Computed values

Within r²SCAN, Sn3Nb12Ti (space group Pmmm) is found to have a calculated VBM–CBM gap of 0.00 eV. Within r2SCAN+rVV10, Rh3SbTe (space group Pmc21) is found to have a calculated VBM–CBM gap of 0.00 eV. Experimentally, MgSiP2 (I-42d) has a band gap of 2.03 eV (chalcopyrite). chalcopyrite MgSiP2 (space group I-42d) was studied in DD-RSH-CAM, where its calculated VBM–CBM gap equals 2.15 eV. Within r2SCAN+rVV10, AuYTe2 (space group P3m1) is found to have a calculated VBM–CBM gap of 0.71 eV. Within HSE06, sodalite-type Al6Ca4O12S (space group I-43m) is found to have a calculated VBM–CBM gap of 4.96 eV. Ti5N4 (space group P-3m1) was studied in r²SCAN, where its calculated VBM–CBM gap equals 0.00 eV. Within G0W0 with spin-orbit coupling, Y2Rb2B2TeO10 (space group P21/c) is found to have a calculated VBM–CBM gap of 6.01 eV. Experiment gives HfNCl (R-3m) a band gap of 3.5 eV (β, indirect, approximate). HfNCl (space group R-3m) was studied in evGW0, where its calculated VBM–CBM gap equals 3.74 eV. ZnNd3N (space group Pnma) was studied in r²SCAN (remark: 4f levels left out), where its calculated VBM–CBM gap equals 0.00 eV. LuTaO4 (space group P2/c) was studied in an optimally tuned hybrid with spin-orbit coupling, where its calculated VBM–CBM gap equals 6.76 eV. Zr2Sr3O7 (space group Ccce) was studied in HSE06, where its calculated VBM–CBM gap equals 5.47 eV. In the lab, LiGe2N3 (Cmc21) shows a band gap of 4.16 eV. LiGe2N3 (space group Cmc21) was studied in HSE06, where its calculated VBM–CBM gap equals 4.41 eV. Within r2SCANh, calcite-type FeBO3 (space group R-3c) is found to have a calculated VBM–CBM gap of 3.13 eV. Ti15GaO32 (space group P-4m2) was studied in r2SCANh, where its calculated VBM–CBM gap equals 0.35 eV. Within GW (G0W0@r2SCAN), γ-Ca2SiO4 is found to have a calculated VBM–CBM gap of 7.23 eV. Sc2Pt2O7 (space group Fd-3m) was studied in HSE06, where its calculated VBM–CBM gap equals 3.59 eV. Within r²SCAN, Be2CuRh (space group P4/mmm) is found to have a calculated VBM–CBM gap of 0.00 eV. mullite-type Al4Bi2O9 was studied in G0W0 with spin-orbit coupling, where its calculated VBM–CBM gap equals 4.82 eV. Within DD-RSH-CAM with spin-orbit coupling, ZnBeGe2N4 (space group I-4) is found to have a calculated VBM–CBM gap of 4.40 eV. GaAg16B15Se32 (space group I-4) was studied in r2SCANh, where its calculated VBM–CBM gap equals 2.61 eV. Experiment gives HgS (red HgS, P3121) a band gap of 2.1 eV. Within HSE06, HgS (space group P63mc) is found to have a calculated VBM–CBM gap of 0.40 eV. Hf3Ba4O10 (space group I4/mmm) was studied in HSE06, where its calculated VBM–CBM gap equals 5.21 eV. Within PBEsol, Rh2Zr4N (space group Fd-3m) is found to have a calculated VBM–CBM gap of 0.00 eV. Within HSE06, Hg5Br2 (space group C2/c) is found to have a calculated VBM–CBM gap of 0.98 eV.